Compound; Space group; System; Method; Remark; V/N [A^3/atom]; measured
monoclinic PdSe5; P2/m; -; r²SCAN; -; 22; -
Cu4As; I4/m; -1.2% uniaxial strain along [110]; SOGGA11; -; 14; -
Ti3MoW2Ge2Si; Amm2; -; TPSS; -; 15; -
orthorhombic ordered K2Si0.5Ge0.5Sb2; I222; -; AM05; -; 37; -
rhombohedral Al2B4N5As; R3; -; DFT-LDA; -; 9; -
β1-Cu3Al; -; -; DFT-LDA; -; 11; -
orthorhombic Ni4CuAgAl2; Cmmm; -; r²SCAN-L; -; 12; -
chalcopyrite AgAlSe2; I-42d; +2% uniaxial strain along [100]; r²SCAN+D4; -; 24; unstrained AgAlSe2 (I-42d): volume = 23.83 Å³/atom (diffraction)
triclinic GaPSSe3; P1; (001) in-plane biaxial strain of +0.5%; GGA-PBEsol; -; 25; -
tetragonal B2CTe; I-42d; -; MACE-MPA-0 (machine-learned potential); -; 12; -
Rh2Ni3; Immm; -; SevenNet-l3i5 (machine-learned potential); -; 12; -
scheelite CaWO4; -; -1% strain applied along the [001] axis; GGA-PBEsol; -; 13; unstrained CaWO4 (I41/a): volume = 13.03 Å³/atom (diffraction)
In5As2Sb3; Imm2; -4.5% biaxial strain in the (001) plane; HISS; -; 30; -
orthorhombic TaTiGe2Si2; Amm2; -; GGA-PBEsol; -; 15; -
rhombohedral ordered Sc0.5Al0.5N; R-3m; (0001) in-plane biaxial strain of +2%; GGA-PBEsol; -; 10; -
cubic YGa3; Pm-3m; -; GGA-PBEsol; -; 19; -
tetragonal Sr2MgZnN; P4/mmm; -; GGA-PBEsol; -; 23; -
monoclinic CsGaTe2; C2; -; r²SCAN; -; 48; CsGaTe2 (C2/c): volume = 38.40 Å³/atom (diffraction)
orthorhombic V3Ag; Cmmm; -; HSE12s; doubtful: it relaxed to a cell whose proportions differ from the given one's by over 8%; 14; -
CaSnF6; P312; at 16 GPa; GGA-PBEsol; -; 12; -
rhombohedral Hf3N; R-3c; -; HISS; -; 17; -
rhombohedral NaLaS2; R-3m; -; DFT-LDA; -; 24; -
NaLiRaSnSe4; I-4; +1.2% uniaxial strain along [001]; r²SCAN+D3(BJ)+SOC; -; 29; -
tetragonal ordered Mg0.5Hg0.5Se; P-4m2; -; r²SCAN; -; 28; -